formula, symmetry, theory, computed Eg [eV], experimental value
Cs₂Te, Pnma, HSE, 2.71, band gap = 3.3 eV
SnLuSbO₆, P2₁/c, HSE, 3.29, -
corundum-type Ta₂Mg₄O₉, P3̄c1, G0W0 with spin-orbit coupling, 6.94, -
ordered Sc₀.₂₅Ga₀.₇₅N, Cm, HSE, 3.37, -
MoSnCu₆S₈, F4̄3m, TASK, 1.02, -
NbRbTeO₆, Imma, HSE, 4.08, -
Al₄CdAs₄Se, R3m, HSE, 2.24, -
BeCd₄Te₅, I4̄, an optimally tuned hybrid with spin-orbit coupling, 1.97, -
CuZr₅Sb₃, P6₃/mcm, r²SCAN, 0.00, -
ScAl3C3, P63/mmc, HSE, 0.75, -
Mn₂Ba₃O₈, R3̄m, r2SCAN+U, 2.13, -
PtY₂Se, P6₃/mmc, HSE, 0.00, -
In₃AgSb₂Te₂, P4̄m2, HSE06+D3, 0.61, -
Mo₂Ba₃O₇, I4/mmm, HSE, 1.38, -
GaNaTe₂, I4/mcm, DD-RSH-CAM with spin-orbit coupling, 1.00, -
CuLaBaTe₃, Pnma, HSE, 1.37, -
Ag3Ga3SiSe8, P-4, HSE, 2.04, -
Sn₂Hf, P6₂22, r2SCAN+rVV10, 0.00, -
BiScSe3, P21/m, r2SCAN+rVV10, 1.16, -
R-Nb₂O₅, -, r²SCAN, 2.73, "Nb2O5 (Pbam): band gap = 3.35 eV (powder, diffuse reflectance)"
chalcopyrite BeSiSb₂, -, HSEsol, 0.85, -
SnTiBa₂O₆, Fm3̄m, HSE, 4.48, -
Al₂InP₃, Cc, HSE, 2.32, -
ZnAg₂GeTe₄, I4̄, HSE06+D3, 1.05, -